DFT results

Pd₄Se₃S₅ (P3m1, no. 156) was studied in rVV10, where its volume equals 19.3 A^3/atom.
Within PET-MAD-S 1.6 (machine-learned potential), AgAlS₂ (Pna2₁, no. 33) is found to have a volume of 21.4 A^3/atom. As measured, AgAlS2 (P3m1) has a volume of 18.14 Å³/atom (diffraction).
Within HSE06, Mn2Sn3O8 (C2/m) is found to have a volume of 13.0 A^3/atom.
Within PBEsol, BaAlP2O8 (P-3m1) is found to have a volume of 13.4 A^3/atom.
AgAt (F-43m) was studied in HSE06, where its volume equals 39.3 A^3/atom.
Ti5PdSb2 (I4/mcm) was studied in PBEsol, where its volume equals 17.3 A^3/atom.
Ni5AlSe2 (I4/mmm) was studied in r²SCAN+D3(BJ), where its volume equals 14.2 A^3/atom.
Within SevenNet-0 (machine-learned potential), VMo₈ (I4/mmm, no. 139) is found to have a volume of 15.6 A^3/atom.
Within PBEsol, Mg2Pb3Se3Te2 (Imm2) is found to have a volume of 27.4 A^3/atom.
CsKNa₂Se₂ (P4mm, no. 99) was studied in PET-OMat-S (machine-learned potential), where its volume equals 32.6 A^3/atom.
Within MACE-MPA-0 (machine-learned potential), CrFe₃Co₈ (Cm, no. 8) is found to have a volume of 11.1 A^3/atom.
Within r2SCAN, LaCuS2 (Pnma) is found to have a volume of 23.4 A^3/atom. As measured, LaCuS2 (P21/c) has a volume of 20.86 Å³/atom (diffraction).
Within PET-OMat-S+D3(BJ) (machine-learned potential), CdHg₆SeTe₆ (Imm2, no. 44) is found to have a volume of 34.2 A^3/atom.
Within r2SCAN, Fr₂BiF₆ (P3̄m1, no. 164) is found to have a volume of 21.5 A^3/atom.
La3Rh2In3 (P-62m) was studied in r2SCAN, where its volume equals 25.7 A^3/atom.
CdZn₃S₄ (Pmn2₁, no. 31) was studied in PET-MAD-S 1.6 (machine-learned potential), where its volume equals 20.9 A^3/atom.
TaV₂Ir₃Rh₃Co₃ (P1̄, no. 2) was studied in BLYP, where its volume equals 13.9 A^3/atom.
InGa₄AlAs₂N₄ (P1, no. 1) was studied in r2SCAN, where its volume equals 14.9 A^3/atom.
Within r2SCAN, Co₄SiGe (Pmn2₁, no. 31) (remark: doubtful) is found to have a volume of 10.9 A^3/atom.
TiRhPtPd (P1̄, no. 2) was studied in PBEsol, where its volume equals 14.3 A^3/atom.
VCuAu (Ama2, no. 40) was studied in PBEsol, where its volume equals 13.9 A^3/atom.
Within rVV10, ZnAlGaSiAs₄ (I4̄, no. 82) is found to have a volume of 23.2 A^3/atom.
CrW₅B₈ (C2, no. 5) was studied in PBEsol, where its volume equals 9.3 A^3/atom.
Within HSE06, Au₄Ag₂Li₃ (C2/m, no. 12) is found to have a volume of 16.5 A^3/atom.